{"formula": "tetragonal Bi2Cr2Ra", "sg": "I4/mmm", "case": "P = 1.5 GPa", "xc": "DFT (PBEsol)", "mean atomic volume [Å3/atom]": 27.2}
{"formula": "hexagonal Li3Sb", "sg": "P63/mmc", "case": "+1.2% biaxial strain in the (0001) plane", "xc": "DFT (LDA)", "mean atomic volume [Å3/atom]": 18.8, "expt.": "unstrained Li3Sb (P63/mmc): volume = 19.88 Å³/atom (diffraction)"}
{"formula": "Sr4In3Al", "sg": "Pmm2", "xc": "DFT (PBEsol)", "mean atomic volume [Å3/atom]": 33.0}
{"formula": "tetragonal Al3Fe4Mn", "sg": "P4/mmm", "case": "-2% uniaxial deformation along [001]", "xc": "PET-OMat-S (machine-learned potential)", "mean atomic volume [Å3/atom]": 11.5}
{"formula": "rhombohedral CdNaI3", "sg": "R-3", "case": "-2% (0001) biaxial strain", "xc": "PET-OMat-S (machine-learned potential)", "mean atomic volume [Å3/atom]": 37.5}
{"formula": "tetragonal In3P2Sb", "sg": "I4/mmm", "case": "P = 1 GPa", "xc": "DFT (r2SCAN)", "mean atomic volume [Å3/atom]": 23.1}
{"formula": "trigonal Ag2CaBaAs2", "sg": "P-3m1", "case": "+0.75% uniaxial deformation along [11-20]", "xc": "DFT (r2SCAN)", "mean atomic volume [Å3/atom]": 25.0}
{"formula": "rhombohedral In4B3P6Sb", "sg": "R3m", "xc": "hybrid DFT (HSE06)", "mean atomic volume [Å3/atom]": 20.4}
{"formula": "rhombohedral Ir3Ti2Sc2", "sg": "R-3m", "xc": "DFT (r2SCAN)", "mean atomic volume [Å3/atom]": 17.5}
{"formula": "tetragonal InCu2Y2", "sg": "P4/mbm", "case": "+0.8% uniaxial deformation along [110]", "xc": "PET-MAD-S 1.6 (machine-learned potential)", "mean atomic volume [Å3/atom]": 21.4}
{"formula": "cubic NbAlCa2O6", "sg": "Fm-3m", "xc": "DFT (r2SCAN)", "mean atomic volume [Å3/atom]": 11.3}
{"formula": "monoclinic AsFCl2", "sg": "Cm", "case": "P = 4 GPa", "xc": "r2SCAN+D3(BJ)", "remark": "doubtful: it relaxed to a cell whose proportions differ from the given one's by over 8%", "mean atomic volume [Å3/atom]": 20.6}
{"formula": "triclinic InCdZnNaS4", "sg": "P1", "case": "P1 atomic arrangement with 60% mixed pairs", "xc": "hybrid DFT (HSE06)", "remark": "doubtful: this method may have relaxed the cell to another structure than the given one", "mean atomic volume [Å3/atom]": 25.0}
{"formula": "K2SnSeTe", "sg": "P21/m", "xc": "DFT (r2SCAN)", "mean atomic volume [Å3/atom]": 39.4}
{"formula": "monoclinic Pt4Cs2SeS5", "sg": "Cm", "xc": "DFT (PBEsol)", "mean atomic volume [Å3/atom]": 25.7}
{"formula": "Nb3Ru3Ge2Si", "sg": "P31m", "xc": "PET-OMat-S (machine-learned potential)", "mean atomic volume [Å3/atom]": 15.4}